DFT results

According to r²SCAN+rVV10, α-nickel(II) molybdate in #12 has a maximum local spin moment of 1.654 Bohr magnetons. As measured, it has an ordered moment of 1.45 μB (for Ni, 1.5 K, neutron powder diffraction). At the MACE-MPA-0+D3(BJ) (machine-learned potential) level, HgZnCd2Se2Te2 in #8 shows an incompressibility of 42 GPa. At the GGA-PBEsol level, neutral carbon in an interstitial position in Y8GeAs3Te3 in #166 (30-atom supercell) shows a density of states N(E) averaged over approximately E_F ± 0.4 eV of 0.334 states/eV per atom. According to SOGGA11, Ga substituting for Zn in CaZnO2 in P3121 (1 in 9) (remark: doubtful: it includes the strain energy of another functional's geometry) has a substitution energy E_sub of 0.6 eV. According to rev-vdW-DF2, a two-dimensional crystal of PdP2S6 in #5 (3 ML) has an electron affinity (EA) of 5.6 eV. According to GGA-PBEsol, In8Y2LaCa in #160 has a ΔH_f of -0.4 eV atom⁻¹. According to PET-OMat-S (machine-learned potential), Al5Ag4 in #139 (remark: without LO-TO splitting) has a highest Γ-point phonon frequency of 256 1/cm. According to optB86b-vdW, a neutral Ag interstitial in Ag2CdSnS4 in Pm (32-atom cell, from the pure elements) (remark: doubtful: it includes the strain energy of another functional's geometry) has a formation energy E_f of 0.5 eV. According to r²SCAN, NbSc6O12 in #148 has a lattice parameter along the a axis of 9.281 Å and a lattice parameter c of 8.729 Å. At the HSE level, Ag3Li2Lu in #164 shows a ΔH_f of -0.2 eV atom⁻¹. According to HSE, a (10-10)-cut slab of Sn2ZnHf6 (around 13 Å in thickness, indices relative to the ordered structure's axes, outermost Sn exchanged for Sb) has a density of states N(E) averaged over approximately E_F ± 0.2 eV of 0.620 states/eV per atom. At the HSE level, the (110) surface of Ge2STe in P21/m (9.9 Å film) shows a calculated lowest direct bandgap of 1.273 eV. At the GGA-PBEsol level, substitutional copper on the mercury site in HgLiCsSe2 in #67 (site fraction 1/6) shows a net μ_spin per cell of 0.999 Bohr magnetons and a maximum local spin moment of 0.154 Bohr magnetons. At the HSE level, the (101) surface of Zr6C2N in P42/mnm (9.5 Å film) shows a WF of 3.1 eV. At the r²SCAN level, ZrLaSi(100) in #129 (6.4-Å-thick slab) shows a density of states N(E) averaged over approximately E_F ± 0.2 eV of 1.299 states/eV per atom. At the r²SCAN+SOC level, AlAu(100) in #129 (10.6-Å-thick slab) shows a WF of 4.6 eV. At the HSE level, Ba substituting for Sr in SrSi2 in R-3m (1 in 8) shows a substitution energy E_sub of 0.1 eV. According to r²SCAN, a neutral O vacancy (site 11 of 12) in PbBi3Fe3TiO12 in P1 (40-atom cell, from the pure elements) (remark: not the ground state) has a formation energy E_f of 3.7 eV. According to r²SCAN+rVV10, In3AlPSb3 in Pmm2 has a calculated largest E_g near the Fermi energy of 0.421 eV and a calculated occupied-unoccupied gap of 0.421 eV. According to GGA-PBEsol, a (100)-cut slab of GaAuMg6 (approximately 7 Å in thickness, {110}-oriented in the parent tetragonal frame, aluminum in place of the outermost magnesium) has a mean distance to the closest neighbouring atom of 2.812 Å, a separation of the outermost nuclei along the surface normal of 5.335 Å and a d_NN between a substituted site and the rest of the film of 2.728 Å. At the HSE level, Ba2AgSi in R3m shows a calculated bandgap of 0.0 eV. According to GAM, substitutional phosphorus on the magnesium site in cubic magnesium dioxide (site fraction 1/8) has a net μ_spin per cell of 3 Bohr magnetons and a maximum local spin moment of 0.325 Bohr magnetons. According to r²SCAN, the (11-20) facet of PbSe (lead(II) selenide) in #194 (6.3-Å-thick slab) has a surface energy of 0.5 J/m2. According to r²SCAN, substitutional bromine on the selenium site (6-fold site) in Nb3Se4 in #176 (site fraction 1/24) has a substitution energy E_sub of 0.9 eV. According to r²SCAN+D3(BJ), a neutral lithium vacancy in GaZn2LiO4 in #121 (32-atom supercell) has a net μ_spin per cell of 1 Bohr magnetons and a maximum local spin moment of 0.170 Bohr magnetons. At the r²SCAN+SOC level, a neutral platinum antisite on the copper site in CuPt4Nb5 in #123 (40-atom supercell, referenced to the pure elements) shows a formation energy E_f of -1.7 eV. At the GGA-PBEsol level, Ru2GeSn in P4/mmm (remark: without LO-TO splitting) shows a highest Γ-point phonon frequency of 249 1/cm. According to HSE, a neutral tellurium antisite on the tungsten site (12-fold site) in a sheet of WSTe (36-atom supercell) has a separation of the outermost nuclei along the surface normal of 3.774 Å and a largest displacement magnitude among host-lattice atoms of 0.246 Å. According to GGA-PBEsol, substitutional antimony on the silicon site in Pt3SrSi2 in #191 (doped with 5.56% antimony) has a density of states N(E) averaged over approximately E_F ± 0.4 eV of 0.495 states/eV per atom. At the r²SCAN+D3(BJ)-ATM level, Ag5Sc4Mg in #123 shows a density of states N(E) averaged over approximately E_F ± 0.2 eV of 0.696 states/eV per atom. At the HSE level, substitutional platinum on the nickel site in Ni3VSe4 in #215 (site fraction 1/12) (remark: doubtful: the cells may differ in a second way, such as a distortion that only some of them made, so their differences needn't come from the stated change) shows a density of states N(E) averaged over approximately E_F ± 0.4 eV of 0.479 states/eV per atom. According to HSE, AuAgK2S2(010) in #12 (9.5-Å-thick slab) has a calculated bandgap of 3.0 eV.